hybrid DFT (HSE06) run on Ti2Ta2C3 in C2/m, (001) surface, 15.5 Å film finished: calculated band gap = 0.00 eV
HSE12 run on Ag2Cu3, (101)-oriented film, t ≈ 8 Å, outermost Ag atoms replaced with Ir finished: calculated band gap = 0.00 eV
hybrid DFT (HSE06) run on hexagonal Ti4AlC2S in No. 187, (11-20)-oriented surface, 7.8-Å-thick slab finished: calculated band gap = 0.00 eV
HISS run on monoclinic WSnS2Se2 in No. 8 finished: calculated band gap = 0.00 eV
r²SCAN+D4 run on Sr2CdTeO6 in C2/m finished: calculated band gap = 2.57 eV; vs experimental value: Sr2CdTeO6 (P21/c): band gap = 3.8 eV (powder, diffuse reflectance)
WC run on monoclinic Mn2Pd6Ag in No. 12 (remark: not the ground state) finished: calculated band gap = 0.00 eV
hybrid DFT (HSE06) run on tetragonal BaMg2PtAu in No. 107, (100)-oriented surface, 8.7-Å-thick slab finished: calculated band gap = 0.00 eV
r²SCAN+D3(BJ) run on rhombohedral In2Te3 in No. 167, (0001)-oriented surface, 13.3-Å-thick slab finished: calculated band gap = 0.00 eV; vs experimental value: bulk In2Te3 (sphalerite, high-temperature, F-43m): band gap = 1.0 eV (298 K, approximate)
hybrid DFT (HSE06) run on triclinic Y6NiBr10 in No. 2 finished: calculated band gap = 1.03 eV
hybrid DFT (HSE06) run on orthorhombic ordered Cd0.2Zn0.8Se0.8Te0.2 in No. 44, (010)-oriented surface, 6.2-Å-thick slab finished: calculated band gap = 1.92 eV
hybrid DFT (HSE06) run on BaMg2AgZn in I4mm, (100) surface, 9.1 Å film finished: calculated band gap = 0.00 eV
hybrid DFT (HSE06) run on tetragonal AuAl in No. 129, (001)-oriented surface, 21.0-Å-thick slab finished: calculated band gap = 0.00 eV; vs experimental value: bulk AuAl (monoclinic B31, P21/m): band gap = 0 eV (metallic, no gap)